Computed values

1. TiMoCo6 (P-6m2), at 16 GPa: GGA-PBEsol density of states within about 0.2 eV of the Fermi level 0.854 states/eV per atom
2. TaPd (P4/nmm): WC density of states within about 0.2 eV of the Fermi level 0.560 states/eV per atom, mean Fermi velocity 4.446 10⁵ m/s
3. Cr3Ni (Pm-3n), +1% biaxial strain in the (001) plane: LDA density of states within about 0.2 eV of the Fermi level 1.407 states/eV per atom, energy relative to the unstrained cell 4.190 meV/atom, mean in-plane stress, positive in tension 5.957 GPa
4. Mn3Ge (P63/mmc), at 16 GPa: r2SCAN+SOC density of states within about 0.2 eV of the Fermi level 0.593 states/eV per atom, largest spin moment on one atom 1.723 μB, largest orbital moment on one atom, in size 0.013 μB [lab value: Mn3Ge (P63/mmc): ordered moment = 2.2 μB (for Mn, give or take 0.1, at 10 K, by polarised neutron diffraction, on a single crystal)]
5. MgLa2Cu3Al4 (P-4m2), -3.6% biaxial strain in the (100) plane, other dimensions held: r²SCAN density of states within about 0.2 eV of the Fermi level 0.602 states/eV per atom, energy relative to the unstrained cell 31.60 meV/atom, mean in-plane stress, positive in tension -7.779 GPa
6. Hf6NO (R-3): TM density of states within about 0.2 eV of the Fermi level 0.459 states/eV per atom
7. Ta2Se3 (P21/m), +0.5% uniaxial strain along [100]: TPSS density of states within about 0.2 eV of the Fermi level 0.425 states/eV per atom
8. Fe7Ir (P4/mmm): GGA-PBEsol density of states within about 0.2 eV of the Fermi level 0.847 states/eV per atom, spin polarisation near the Fermi level 26.86 %, shear modulus (Hill average) 98.20 GPa, Young's modulus (Hill average) 255.3 GPa, elastic constant C11 365.3 GPa, elastic constant C12 97.82 GPa
9. HfTe (P4/nmm), +2.4% biaxial strain in the (001) plane: LDA (VWN) density of states within about 0.2 eV of the Fermi level 0.617 states/eV per atom, mean Fermi velocity 3.214 10⁵ m/s
10. TaCu (P4/nmm): r²SCAN density of states within about 0.2 eV of the Fermi level 0.732 states/eV per atom, mean Fermi velocity 4.663 10⁵ m/s, shear modulus (Hill average) 42.91 GPa, Young's modulus (Hill average) 119.5 GPa, Poisson's ratio (Hill average) 0.393, longitudinal speed of sound in a polycrystal 4.229 km/s
11. BaPdGa6 (P4/mmm), -1% biaxial strain in the (001) plane: MS2 (remark: doubtful) density of states within about 0.2 eV of the Fermi level 0.330 states/eV per atom
12. hexagonal TaSi2: SCAN density of states within about 0.2 eV of the Fermi level 0.337 states/eV per atom
13. MnFeSi4 (P4/mmm): GGA-PBEsol (remark: doubtful) density of states within about 0.2 eV of the Fermi level 0.587 states/eV per atom, largest spin moment on one atom 0.278 μB
14. V2Mn3CoPb2 (R3m): SG4 (remark: doubtful: the average over energy may be far from the value at the Fermi level itself, and can even change the other way) density of states within about 0.2 eV of the Fermi level 0.733 states/eV per atom
15. MgYAg2 (P63/mmc): SOGGA11 density of states within about 0.2 eV of the Fermi level 0.720 states/eV per atom
16. V2Pd3 (I4/mmm), +1.5% uniaxial strain along [110]: r²SCAN density of states within about 0.2 eV of the Fermi level 0.972 states/eV per atom, energy relative to the unstrained cell 1.040 meV/atom, uniaxial stress, positive in tension 1.742 GPa
17. CoRu2 (Cmcm): r²SCAN density of states within about 0.2 eV of the Fermi level 1.204 states/eV per atom, shear modulus (Hill average) 175.1 GPa, Young's modulus (Hill average) 442.7 GPa, Poisson's ratio (Hill average) 0.264, longitudinal speed of sound in a polycrystal 6.859 km/s, transverse speed of sound in a polycrystal 3.882 km/s
18. CoCr2Se4 (C2/m), +1.5% biaxial strain in the (001) plane: vdW-DF-C09 density of states within about 0.2 eV of the Fermi level 0.418 states/eV per atom, spin polarisation near the Fermi level 62.69 %, largest spin moment on one atom 3.078 μB
19. BaAg2GeSe3S (Cm): GGA-PBEsol density of states within about 0.2 eV of the Fermi level 0.010 states/eV per atom
20. Ti3C2N (Immm), at 3 GPa: r²SCAN density of states within about 0.2 eV of the Fermi level 0.245 states/eV per atom
21. RhGe (Pnma), +0.75% shear strain between [010] and [001]: r2SCAN+rVV10 density of states within about 0.2 eV of the Fermi level 0.442 states/eV per atom, energy relative to the unstrained cell 0.224 meV/atom, shear stress 0.635 GPa
22. Co2B (I4/mcm), +1.2% biaxial strain in the (001) plane: r²SCAN density of states within about 0.2 eV of the Fermi level 0.550 states/eV per atom, spin polarisation near the Fermi level -61.00 %, largest spin moment on one atom 1.458 μB [lab value: unstrained Co2B (I4/mcm): ordered moment = 0.81 μB (single crystal, for Co, magnetometry)]
23. LiZrPt2 (P4/mmm), on the lattice of LiNbPt2: HSE density of states within about 0.2 eV of the Fermi level 0.452 states/eV per atom
24. Tl2NbBr6 (C2/m): r²SCAN density of states within about 0.2 eV of the Fermi level 1.089 states/eV per atom
25. La2ZnSb4 (P-4m2), on the lattice of Y2ZnSb4: r²SCAN density of states within about 0.2 eV of the Fermi level 0.305 states/eV per atom
26. Re3S4Te2 (P3m1): LDA density of states within about 0.2 eV of the Fermi level 0.789 states/eV per atom
27. Al2GaP2As (I4mm): revTPSS density of states within about 0.2 eV of the Fermi level 0.413 states/eV per atom
28. Ti4B3C (Pm-3m), on the lattice of Hf4B3C: r²SCAN density of states within about 0.2 eV of the Fermi level 0.588 states/eV per atom
29. FePt2Rh (I-4m2): r²SCAN density of states within about 0.2 eV of the Fermi level 0.934 states/eV per atom, mean Fermi velocity 2.941 10⁵ m/s, spin polarisation near the Fermi level -2.32 %, largest spin moment on one atom 3.425 μB
30. CrNi7 (Fm-3m): BLYP density of states within about 0.2 eV of the Fermi level 1.688 states/eV per atom, spin polarisation near the Fermi level -18.31 %, largest spin moment on one atom 2.017 μB
31. ZrAl2N (Cmmm): GGA-PBEsol density of states within about 0.2 eV of the Fermi level 0.514 states/eV per atom, shear modulus (Hill average) 67.06 GPa, Young's modulus (Hill average) 174.8 GPa, Poisson's ratio (Hill average) 0.303, longitudinal speed of sound in a polycrystal 7.039 km/s, transverse speed of sound in a polycrystal 3.740 km/s
32. Zr4BN3 (Pm-3m): LDA density of states within about 0.2 eV of the Fermi level 0.323 states/eV per atom